Simulation summary

We ran DFT-PBE on PbCdSSe (space group R3m, no. 160) and found that its lattice constant a is 4.240 Å, its lattice constant c is 22.85 Å, its density is 6.030 g/cm³ and its mean distance to the nearest neighbour is 2.654 Å.
When BaCaTi₂O₆ (space group P4/mmm, no. 123) is calculated with DFT-PBEsol, the density is 5.143 g/cm³, the mean distance to the nearest neighbour is 2.095 Å, the lattice constant a is 3.909 Å, the lattice constant c is 7.800 Å and the mean distance from the Ca site to its 12 nearest neighbours is 2.713 Å.
When Fe5Co3Ni2 (space group Cmmm) (-1% biaxial strain in the (001) plane) is calculated with DFT-PBEsol, the density of states within about 0.2 eV of the Fermi level is 1.124 states/eV per atom, the spin polarisation near the Fermi level is -34.60 %, the largest spin moment on one atom is 2.473 μB, the energy relative to the unstrained cell is 0.572 meV/atom and the mean in-plane stress, positive in tension is -0.644 GPa.
We ran PET-MAD-S 1.6 (machine-learned potential) on LiC (space group Immm, no. 71) (+3% uniaxial deformation along [001]) and found that its energy relative to the unstrained cell is 2.548 meV/atom and its uniaxial stress, positive in tension is 2.333 GPa.
We ran DFT-PBEsol on ilmenite-type magnesium metastannate (space group R-3, no. 148) (+1.5% uniaxial deformation along [0001]) and found that its mean transverse strain is -0.294 %.
When a sheet of Sc4S3Se3 is calculated with DFT-PBE, the ionization potential is 6.49 eV.
We ran PET-OMat-S (machine-learned potential) on Ca₂In₃As₃ (space group P4mm, no. 99) and found that its energy of formation is -0.43 eV per atom.
We ran DFT-PBE on Li₉Ge₄ (space group P6₃/mmc, no. 194) and found that its energy of formation is -0.35 eV per atom.
When VMnAs (space group P4/nmm) (+1.5% biaxial strain in the (100) plane) is calculated with DFT-PBEsol (remark: doubtful: the cells may differ in a second way, such as a distortion that only some of them made, so their differences needn't come from the stated change), the net moment is 0.70 μB per atom.
When InN (space group F-43m) (-0.8% biaxial strain in the (001) plane) is calculated with DFT-PBEsol, the lowest optical phonon at the zone centre (negative if imaginary) is 457.0 cm⁻¹.
We ran GLLB-SC on defect chalcopyrite zinc selenogallate (space group I-4, no. 82) (+3% biaxial strain parallel to (001)) and found that its hole mass (harmonic mean over directions) is 0.465 m_e.
We ran DFT-PBE on NaFeAsO4 (space group Pnma) (remark: not the ground state) and found that its largest spin moment on one atom is 3.344 μB.
When MoReSe₄ (space group P-6m2, no. 187) (pressurized to 4.5 GPa) is calculated with rev-vdW-DF2, the lattice constant a is 3.232 Å, the lattice constant c is 12.42 Å, the density is 8.838 g/cm³, the mean distance to the nearest neighbour is 2.524 Å, the shortest distance from Se to its first shell of neighbours is 2.521 Å and the longest distance from Se to its first shell of neighbours is 2.527 Å.
When Ga₃N₂P (space group P3m1, no. 156) (-1.2% biaxial strain parallel to (0001)) is calculated with DFT-PBEsol, the density of states within about 0.4 eV of the Fermi level is 0.086 states/eV per atom, the energy relative to the unstrained cell is 3.955 meV/atom and the mean in-plane stress, positive in tension is -3.327 GPa.
We ran DFT (LDA) on R8 germanium and found that its density of states within about 0.2 eV of the Fermi level is 0.124 states/eV per atom and its energy relative to the P63/mmc structure is 108.0 meV/atom.
We ran DFT-PBE on TaW₃N₄ (space group Amm2, no. 38) (-1% biaxial strain parallel to (001)) and found that its longest distance from N to its first shell of neighbours is 2.228 Å and its strain normal to the (001) plane is 0.713 %.
When delafossite CuAlO2 (space group R-3m) is calculated with DFT-PBEsol (remark: without LO-TO splitting), the top optical phonon is 753 cm⁻¹. In the lab, CuAlO2 (R-3m) shows a highest zone-centre phonon of 767 cm⁻¹ (delafossite, powder, Raman spectroscopy).
We ran PET-OMat-S+D3(BJ) (machine-learned potential) on anatase-type zirconium(IV) oxide (+1.5% uniaxial deformation along [001]) and found that its volume is 14.5 Å³ per atom. Experimentally, unstrained ZrO2 (P21/c) has a volume of 11.74 Å³/atom (diffraction).
We ran DFT-r2SCAN on Mg₃CdO₄ (space group Cm, no. 8) (remark: doubtful: it includes the strain energy of another functional's geometry) and found that its energy of formation is -2.45 eV per atom.
We ran DFT-PBEsol on YInGa₂N₄ (space group Pmmm, no. 47) and found that its longest distance from Y to its first shell of neighbours is 2.297 Å.
We ran DFT-PBEsol on dipotassium manganese tetrafluoride (space group I4/mmm, no. 139) (-0.75% uniaxial deformation along [110]) and found that its net moment is 0.00 μB per atom.
We ran PBE0 on HfSnO₄ (space group Pmma, no. 51) and found that its calculated smallest direct gap is 5.486 eV.
We ran HSEsol on Ge₃Si (space group P6₃mc, no. 186) ((0001) biaxial strain, ε∥ = -2.4%, ε⊥ = 0) and found that its calculated band gap is 0.75 eV.
When Bi₃SbSTe₅ (space group P1, no. 1) is calculated with PBEsol+D3(BJ) (remark: doubtful: it includes the strain energy of another functional's geometry), the energy of formation is -0.18 eV per atom.